First-principles data

According to LDA, a (0001) slab of ilmenite-type lithium metaniobate (film thickness 9.4 Å) has a theoretical minimum vertical band gap of 3.996 eV. In experiments on bulk LiNbO3 (R3c), the smallest direct gap is 4.12 eV (optical absorption).